Crystal & Space group & System & experiment & Functional & Remark & Result \\
\hline
Na$_4$AuIBrCl & P2/m, monoclinic & +0.8% uniaxial strain parallel to [001] & - & hybrid DFT (HSE06) & - & calculated smallest direct gap 2.862 eV \\
W$_4$MoC$_4$ & I4/m, tetragonal & - & - & hybrid DFT (HSE06) & - & calculated band gap 0.00 eV \\
Gd2La2O3N & Pm & - & - & DFT (r2SCAN) & - & net moment 1.72 μB/atom \\
MgYNi$_2$Bi$_2$ & P$\bar{3}$m1, trigonal & - & - & DFT (r2SCAN) & - & energy of formation -0.33 eV/atom \\
TeO$_3$ & R$\bar{3}$c, rhombohedral & - & optical gap = 3.1 eV (at an unstated temperature, by diffuse reflectance) & RS-DDH & - & calculated band gap 3.25 eV \\
Ag$_2$LiSbTe$_4$ & I$\bar{4}$2m, tetragonal & - & - & DFT (r2SCAN) & - & energy of formation -0.25 eV/atom \\
Ga$_5$N$_2$P$_3$ & R3m, rhombohedral & - & - & HISS & - & calculated smallest direct gap 0.223 eV \\
Zr$_3$Ir$_2$RhAl$_3$ & P$\bar{6}$2m, hexagonal & - & - & TM & - & energy of formation -0.87 eV/atom \\
BeCd$_2$SeTe$_2$ & P3m1, trigonal & - & - & HSE06@PBE & - & calculated smallest direct gap 1.308 eV \\
TiRuCoGa & F$\bar{4}$3m, cubic & at 4 gigapascals & - & PBEsol+DMFT & - & largest lasting moment of a d shell in the paramagnet 0.068 μB; largest instantaneous moment of a d shell 1.537 μB; mass enhancement of the quasiparticles 1.296 \\
anti-ThCr2Si2-type Gd$_2$BiO$_2$ & - & -0.5% uniaxial strain parallel to [001] & - & hybrid DFT (HSE06) & - & calculated band gap 0.00 eV \\
BaMoF$_6$ & R$\bar{3}$, rhombohedral & - & - & DFT-PBEsol & - & lattice constant a 6.381 Å; lattice constant c 15.65 Å; density 3.135 g/cm³; mean distance to the nearest neighbour 2.030 Å \\
SrGaH$_5$ & P2$_1$, monoclinic & fixed BaGaH$_5$ cell & - & DFT (r2SCAN) & - & calculated smallest direct gap 3.936 eV \\
Nb5Mo & Cmmm & -3.6% uniaxial strain along [010] & - & hybrid DFT (HSE06) & doubtful: differences from other cells or methods may come from unequal k-meshes, smearings or other settings & lowest optical phonon at the zone centre (negative if imaginary) 125.8 cm⁻¹ \\
K$_3$In$_2$Cl$_5$ & I4/mmm, tetragonal & - & - & PET-OMat-S (machine-learned potential) & - & volume 33.0 Å³/atom \\
Rb$_2$VMnF$_6$ & Fm$\bar{3}$m, cubic & - & - & hybrid DFT (HSE06) & - & volume 15.1 Å³/atom \\
Rb$_2$LaScS$_4$ & P2/m, monoclinic & - & - & MACE-MPA-0 (machine-learned potential) & - & shear modulus (Hill average) 24.01 GPa; Young's modulus (Hill average) 59.90 GPa; Poisson's ratio (Hill average) 0.247; longitudinal speed of sound in a polycrystal 4.468 km/s; transverse speed of sound in a polycrystal 2.589 km/s; elastic Debye temperature 281.8 K \\
ordered Ge$_{0.25}$Si$_{0.75}$ & P3m1, trigonal & (0001) plane strained biaxially by -2.4% & - & LAK & - & calculated smallest direct gap 1.618 eV \\
Cs$_2$HgPo$_2$ & C2/m, monoclinic & +1.5% uniaxial strain parallel to [001] & - & PBEsol+D3 & - & calculated band gap 0.73 eV \\
Ga$_2$ZnGeO$_6$ & R3, rhombohedral & - & - & SevenNet-0 (machine-learned potential) & - & volume 10.2 Å³/atom \\
MgAu$_2$SiSe$_4$ & Pmn2$_1$, orthorhombic & - & - & PET-MAD-S 1.6 (machine-learned potential) & - & shear modulus (Hill average) 11.06 GPa; Young's modulus (Hill average) 28.42 GPa; Poisson's ratio (Hill average) 0.284; longitudinal speed of sound in a polycrystal 2.410 km/s; transverse speed of sound in a polycrystal 1.323 km/s; elastic Debye temperature 150.1 K \\
Nb$_2$As & I4/mmm, tetragonal & - & - & DFT-PBEsol & without LO-TO splitting & top optical phonon 299 cm-1 \\
CuAu-type NbIr & - & (110) plane strained biaxially by +0.8% & unstrained NbIr (P4/mmm): volume = 15.65 Å³/atom (diffraction) & hybrid DFT (HSE06) & - & volume 15.7 Å³/atom \\
ordered Ca$_2$Pd$_2$Zn$_{0.5}$Hg$_{0.5}$ & C2/m, monoclinic & - & - & DFT (r2SCAN) & - & lattice constant a 7.259 Å; lattice constant b 8.636 Å; lattice constant c 7.236 Å; density 6.470 g/cm³; mean distance to the nearest neighbour 2.758 Å; β of the conventional cell 105.4 ° \\
ordered Mg$_{0.5}$Zn$_{0.5}$S & P$\bar{4}$m2, tetragonal & (001) plane strained biaxially by +1% & - & DD-r2SCANH & - & calculated smallest direct gap 4.423 eV \\
Ga$_4$Al$_3$N$_5$P$_2$ & Cm, monoclinic & - & - & PET-MAD-S 1.6 (machine-learned potential) & - & energy of formation -0.70 eV/atom \\
SrTa$_2$O$_6$ & C2/m, monoclinic & fixed CaTa$_2$O$_6$ cell & - & DFT (r2SCAN) & - & mean distance to the nearest neighbour 1.922 Å; mean distance from the Sr site to its 6 nearest neighbours 2.437 Å \\
SnCl2 & C2/m & - & - & DFT (LDA) & without LO-TO splitting & top optical phonon 237 cm-1 \\
ordered Ge$_{0.125}$Si$_{0.875}$ & R3, rhombohedral & - & - & GFN1-xTB (tight binding) & - & volume 20.5 Å³/atom \\
KLiMgTe$_2$ & P3m1, trigonal & - & - & PET-OMAD-S+D3(BJ) (machine-learned potential) & - & volume 28.7 Å³/atom \\
La$_4$Ga$_3$Si$_5$ & Cm, monoclinic & fixed Sc$_4$Ga$_3$Si$_5$ cell & - & hybrid DFT (HSE06) & - & calculated band gap 0.00 eV \\
GeSi6C7 & R3m & - & - & GFN1-xTB (tight binding) & - & mean electron mass 0.52 m_e \\